Computed values

Fe3PdN [Pm-3m], -1.2% biaxial strain in the (001) plane by DFT (PBE) -> net spin moment 1.63 μB per atom
AlSi2NbO8 [I-4m2] by r2SCAN meta-GGA -> ρ 4.342 g/cm3, nearest-neighbor distance averaged over all atoms 1.678 Å, length of lattice vector a 6.236 Å, cell parameter along the c axis 5.980 Å, mean distance d_avg of the 8 nearest atoms from the Al site 2.107 Å
HfSnTe2Se2 [C2], +1.5% uniaxial strain along [100], other dimensions held by DFT (PBE) -> CBM effective mass 0.59 m₀
VO2 [P3121] by DFT (PBE) -> theoretical band-gap energy 0.00 eV; vs measured: VO2 (phase not stated): band gap 0.6 eV (insulating phase)
Ga5AlAs3Sb3 [P3m1] by DFT (PBE) -> ρ 4.978 g/cm3, nearest-neighbor distance averaged over all atoms 2.555 Å, length of lattice vector a 4.221 Å, cell parameter along the c axis 20.88 Å, mean distance d_avg of the 4 nearest atoms from the As site 2.541 Å
hexagonal Ge2Bi2Te5 [P-3m1] by r2SCAN+rVV10 -> theoretical band-gap energy 0.76 eV
HfTiN2 [P-3m1] by PET-OMat-S (machine-learned potential) -> formation energy per atom -1.48 eV/atom
β-elemental tin by r2SCAN meta-GGA -> density of states within about 0.2 eV of the Fermi energy 0.440 states/eV per atom, average band velocity magnitude at E_F 13.45 10⁵ m/s
Cs [Im-3m] by DFT (PBEsol) -> length of lattice vector a 6.010 Å, ρ 2.034 g/cm3, nearest-neighbor distance averaged over all atoms 5.205 Å; vs measured: a = 6.13 Å (bcc, 298 K), density 1.87 g/cm³ (bcc, 298 K)
GaAlN2 [P3m1] by DFT (PBEsol) -> lowest ω_opt(Γ) (< 0 if imaginary) 181.3 cm^-1, average electronic part of the relative permittivity 5.130, mean long-wavelength refractive index 2.265, birefringence n_∥ − n_⊥ relative to the optic axis 0.040; vs measured: Al0.5Ga0.5N (alloy, P63mc): electronic permittivity 4.4 (film, in the basal plane, infrared ellipsometry)
Pd2GeSi [P4mm] by MS2 -> theoretical band-gap energy 0.00 eV
PtPdSi2 [Pmn21], +3% uniaxial strain parallel to [010] by r2SCAN meta-GGA -> volume per atom 15.1 A^3/atom
Al2SeS [P-3m1] by DFT-LDA -> volume per atom 22.4 A^3/atom
TaWMo2S8 [Pmm2], +0.8% uniaxial strain along [001] by PBE+D3(BJ) -> density of states within about 0.4 eV of the Fermi energy 0.227 states/eV per atom, strain energy 0.695 meV/atom, uniaxial stress (tension positive) 1.702 GPa
RbLuAsI [R3m], pressurized to 4 GPa by DFT (PBEsol) -> direction-averaged hole mass m_h (harmonic mean) 0.687 m₀
MgP2SnS6, two-dimensional structure, -0.8% equibiaxial in-plane strain by HSE06@PBE -> theoretical band-gap energy 2.59 eV